Nb2AsP [Imm2], uniaxial strain ∥ [001]: +2% / DFT-PBE / atomic volume 17.0 Å³ per atom
Hg5S3Se2 [Cm] / DFT-PBEsol / atomic volume 26.7 Å³ per atom
orthorhombic tridymite (SiO2) [C2221], (001) biaxial strain, ε = -0.75% / DFT-PBE / calculated direct gap Eg,dir 5.676 eV; vs measured: unstrained SiO2 (P42/mnm): optical gap = 8.75 eV (single crystal, 290 K, optical absorption threshold)
SiZr2TiO8 [P-4m2] / MACE-MPA-0 (machine-learned potential) / formation energy from the elements -2.93 eV/atom
C3Si [P-4m2], +1% biaxial strain in the (001) plane / rSCAN / strain energy per atom 3.034 meV atom⁻¹ / avg. in-plane stress (+ = tension) 6.143 GPa
Sn3S2Se4 [P3m1], uniaxial strain ∥ [1-100]: +0.75% / PBE+D3(BJ) / orientationally averaged effective hole mass (harmonic average) 0.715 m0 / strain energy per atom 0.399 meV atom⁻¹ / σ_uniaxial (tensile > 0) 0.713 GPa
BrF3 [Cmc21], +1% biaxial strain in the (001) plane / PBE+D3 / electron band mass 1.53 m0
MoSSe [P-3m1] / vdW-DF-cx / atomic volume 19.0 Å³ per atom